orthorhombic Ag₅NS₄Cl₂ (space group #38) was studied in GGA-PBE, where its mean atomic volume equals 20.5 A^3/atom. Within PBE+D3(BJ), monoclinic Tl₃Ga₃Se₅Te (space group #8) is found to have a mean atomic volume of 28.4 A^3/atom. rhombohedral CuGaOSe (space group #160) (under an applied pressure of 1.5 GPa) was studied in GGA-PBEsol, where its mean atomic volume equals 15.8 A^3/atom. Within PET-OMat-S (machine-learned potential), tetragonal Cs₆CdZnCl₁₀ (space group #121) is found to have a lowest Γ-point phonon frequency excluding acoustic modes (imaginary reported as negative) of 21.73 cm⁻¹. tetragonal ZrTiO₄ (space group #119) (under biaxial strain of -2% in the (001) plane) was studied in GGA-PBE, where its lowest Γ-point phonon frequency excluding acoustic modes (imaginary reported as negative) equals -89.47 cm⁻¹. monoclinic CoNiAl (space group #8) (under biaxial strain of -2% in the (001) plane) was studied in GGA-PBE, where its a-axis lattice constant equals 12.11 Å, its unit-cell edge length b equals 2.729 Å, its unit-cell edge length c equals 4.155 Å, its crystal density equals 6.998 g/cm3, its average nearest-neighbor distance ⟨dNN⟩ equals 2.408 Å and its shortest bond length from Co to its first coordination sphere equals 2.380 Å. cubic Laves phase MgZn₂ (under biaxial strain of -1% in the (001) plane) was studied in GGA-PBE, where its mean atomic volume equals 16.0 A^3/atom. When unstrained MgZn2 (P63/mmc) is measured, the volume is 16.23 Å³/atom (diffraction). tetragonal HfSiO₄ (space group #115) (lattice parameters set to HfTiO₄ values) was studied in GGA-PBEsol, where its average nearest-neighbor distance ⟨dNN⟩ equals 1.937 Å and its average Si-site bond length (4 nearest neighbors) equals 1.900 Å. trigonal InSc₅N₅Sb (space group #156) was studied in DFT-LDA (remark: doubtful: it includes the strain energy of another functional's geometry), where its ΔEf equals -1.44 eV atom⁻¹. cubic MnSe₂ (space group #227) was studied in GGA-PBE, where its ΔEf equals -0.48 eV atom⁻¹. When MnSe2 (Pa-3) is measured, the formation enthalpy is -180.5 kJ/mol (298 K). Within GGA-PBE, orthorhombic AuLaH₄ (space group #65) (under an applied pressure of 4.5 GPa) is found to have a near-Fermi-level density of states (DOS, window half-width ≈ 0.2 eV) of 0.091 states/eV per atom. Within MACE-MPA-0 (machine-learned potential), tetragonal TaVS₅ (space group #107) is found to have a ΔEf of -0.43 eV atom⁻¹. Within PBE+D3(BJ), MoWS2Se2 (space group P-6m2) (+1.5% biaxial strain in the (0001) plane, other dimensions held) is found to have a calculated VBM–CBM gap of 0.64 eV. Experiment gives MoWS2Se2 (alloy, P63/mmc) an optical gap of 1.74 eV (nanostructure, UV-Vis absorbance). Within WC, hexagonal MnTe (space group #194) (remark: doubtful) is found to have a near-Fermi-level density of states (DOS, window half-width ≈ 0.2 eV) of 0.244 states/eV per atom. tetragonal BaCa₂PbSe (space group #123) was studied in RPBE, where its calculated VBM–CBM gap equals 0.00 eV. Ge5Si (space group Imm2) (-3% uniaxial strain along [100]) was studied in DFT-LDA (remark: without LO-TO splitting), where its highest optical phonon frequency at Γ equals 405 cm⁻¹.